DFT results

Within PBE, GaB3P4 (P-43m) is found to have a computed E<sub>g</sub> of 0.40 eV.
Within PBEsol, a two-dimensional (2D) nanosheet of SnZrSe<sub>4</sub> (in-plane uniaxial ε = +2%, ⊥ shortest lattice translation) is found to have a computed E<sub>g</sub> of 0.00 eV.
Si4GeC3 (Cm) (+1.5% uniaxial strain along [010]) was studied in revPBE, where its computed E<sub>g</sub> equals 0.00 eV.
Within HSE06@PBE, ZrHfCl<sub>8</sub> (P2) is found to have a computed E<sub>g</sub> of 5.23 eV.
Within optB88-vdW, AsPS<sub>3</sub> (C2/m) is found to have a computed E<sub>g</sub> of 0.74 eV.
Within HSE06, Cd<sub>2</sub>K<sub>5</sub>As<sub>3</sub> (I4/mmm) is found to have a computed E<sub>g</sub> of 0.19 eV.
Within PBE, MgHgZn2S4 (P3m1) (P3m1 order with 10% unlike pairs) is found to have a computed E<sub>g</sub> of 0.53 eV.
Sn<sub>3</sub>Si<sub>5</sub> (C2/c) (ε_[100] = -1.2%, uniaxial) was studied in PBE, where its computed E<sub>g</sub> equals 0.50 eV.
Hg<sub>5</sub>Se<sub>4</sub>Te (I-4m2) was studied in r2SCAN+rVV10, where its computed E<sub>g</sub> equals 0.00 eV.
NbTi (P3m1) was studied in LDA, where its computed E<sub>g</sub> equals 0.00 eV.
Within r2SCAN+rVV10, BiTiPb<sub>2</sub>O<sub>6</sub> (Fm-3m) (at 4 GPa) is found to have a computed E<sub>g</sub> of 0.00 eV.
3R-molybdenum diselenide was studied in GW (G0W0 from PBEsol), where its computed E<sub>g</sub> equals 1.02 eV. Experiment gives MoSe2 (R3m) an optical gap of 1.54 eV (nanostructure, 1 layer, photoluminescence).
Within HSE06@PBE, LiNbO<sub>3</sub> (LN) (R-3c) is found to have a computed E<sub>g</sub> of 3.48 eV. Experimentally, LiNbO3 (R3c) has a band gap of 4.0 eV (approximate value).
Na2O (Pn-3m) (on the lattice of Ag2O) was studied in PBE0, where its computed E<sub>g</sub> equals 2.76 eV.
Within PBE, GaBNSb (P3m1) is found to have a computed E<sub>g</sub> of 0.00 eV.
CSi9 (Cm) (-1.2% uniaxial strain along [001]) was studied in PBE, where its computed E<sub>g</sub> equals 0.00 eV.
Within PBE0, AlGaN<sub>2</sub> (P3m1) is found to have a computed E<sub>g</sub> of 4.94 eV.
Within r2SCAN, Zn<sub>2</sub>HgSeTe<sub>2</sub> (P3m1) (at 6 GPa) is found to have a computed E<sub>g</sub> of 0.32 eV.
Within WC, LaScO<sub>3</sub> (lanthanum scandate) (P3m1) is found to have a computed E<sub>g</sub> of 3.49 eV. Measurements on LaScO3 (Pnma) find a band gap of 6.0 eV (onset of optical conductivity).
Within HSE06@PBE, Mo<sub>3</sub>WS<sub>5</sub>Se<sub>3</sub> (Pm) is found to have a computed E<sub>g</sub> of 1.22 eV.
Within LDA, PdSe<sub>2</sub> (palladium diselenide) (Pa-3) is found to have a computed E<sub>g</sub> of 0.00 eV. As measured, PdSe2 (layered pentagonal, Pbca) has a band gap of 0.49 eV (300 K, photoconductor spectral response).
Within PBE0, TiZrSr<sub>2</sub>O<sub>6</sub> (I4/m) is found to have a computed E<sub>g</sub> of 5.01 eV.
Within LAK, Al<sub>2</sub>GaN<sub>3</sub> (P3m1) is found to have a computed E<sub>g</sub> of 3.82 eV. As measured, Al2GaN3 (alloy, P63mc) has a band gap of 4.87 eV (film, optical transmittance and reflectance).
3C-silicon carbide (shear strain of +4.5% between the [001] and [110] directions) was studied in LDA, where its computed E<sub>g</sub> equals 1.02 eV. When unstrained SiC (β (cubic, 3C), F-43m) is measured, the band gap is 2.3 eV.
KZnLaH6 (P3m1) was studied in GW (G0W0 from PBE), where its computed E<sub>g</sub> equals 3.17 eV.
Within LDA, MoW<sub>2</sub>O<sub>9</sub> (Cmmm) (remark: doubtful: the gap is so narrow that the bands may be crossed or inverted) is found to have a computed E<sub>g</sub> of 0.09 eV.
Within r2SCAN, SnPb (R-3m) (initial space group R3m) is found to have a computed E<sub>g</sub> of 0.00 eV.
YAlN2 (P-6m2) was studied in LDA, where its computed E<sub>g</sub> equals 0.55 eV.
TiZr<sub>2</sub>HfO<sub>8</sub> (I-4) (ε_[110] = +2%, uniaxial) was studied in GW (G0W0 from PBEsol), where its computed E<sub>g</sub> equals 5.33 eV.
Within PBE+D3, BiSrSbO<sub>6</sub> (P312) (at 10 GPa) is found to have a computed E<sub>g</sub> of 1.64 eV.
GaIn<sub>3</sub>Te<sub>2</sub>Se<sub>2</sub> (P3m1) ((0001) in-plane biaxial strain of +1.6%, no out-of-plane cell relaxation) was studied in HSE06@PBE (remark: doubtful: the step to a band edge, which was taken from another method's bands, may not hold here), where its computed E<sub>g</sub> equals 0.00 eV.
Within PBE, Zn<sub>3</sub>MgS<sub>4</sub> (Pm) is found to have a computed E<sub>g</sub> of 2.37 eV. Measurements on Zn0.75Mg0.25S (alloy, P63mc) find a band gap of 3.95 eV (film, 300 K, optical transmission).